Formula & Symmetry & Case & Functional & Remark & Result & expt. \\
\hline
WHfS2Te2 & No. 164 & on the lattice of WMoS2Te2 & DFT-LDA & - & density of states within about 0.4 eV of the Fermi level 0.500 states/eV per atom & - \\
ordered InAs0.4Sb0.6 & No. 71 & - & SevenNet-0 (machine-learned potential) & - & energy of formation -0.03 eV/atom & - \\
Ag2InAsSe4 & I-4 & - & SevenNet-0+D3(BJ) (machine-learned potential) & - & energy of formation -0.17 eV/atom & - \\
Al6Se5S & No. 156 & - & r2SCAN+D3(BJ) & - & elastic constant C13 9.26 GPa; elastic constant C33 32.76 GPa; elastic constant C44 8.30 GPa; Poisson's ratio (Hill average) 0.248 & - \\
ZrIr7 & Fm-3m & - & HSEsol & - & computed band gap 0.00 eV & - \\
A15 V3Ge & No. 223 & +1.5% uniaxial strain along [110] & DFT (PBEsol) & - & volume 13.1 Å³/atom & unstrained V3Ge (Pm-3n): volume = 13.48 Å³/atom (diffraction) \\
VMo3S7Se & P3m1 & - & DFT-LDA & doubtful: it includes the strain energy of another functional's geometry & energy of formation -1.03 eV/atom & - \\
ordered Li2Sn0.5Si0.5S3 & No. 1 & +1.5% uniaxial strain along [100] & r2SCAN meta-GGA & - & onset of strong absorption (10 per μm) 3.186 eV; reflectance at 589 nm 15.76 %; refractive index at 589 nm 2.317; extinction coefficient at 589 nm 0.000; refractive index at 193 nm 2.375; extinction coefficient at 193 nm 1.180 & - \\
Fe2AlS2 & I4/mmm & - & RPA@r2SCAN & - & energy of formation -0.18 eV/atom & - \\
CoWS2Se2 & P-3m1 & - & r2SCAN+rVV10 & - & density of states within about 0.2 eV of the Fermi level 0.679 states/eV per atom & - \\
TaPtS2Te2 & No. 10 & - & DFT-LDA & doubtful: it relaxed to a cell whose proportions differ from the given one's by over 8% & density of states within about 0.2 eV of the Fermi level 0.463 states/eV per atom & - \\
AuSnBi & No. 166 & - & BEEF-vdW & - & energy of formation 0.03 eV/atom & - \\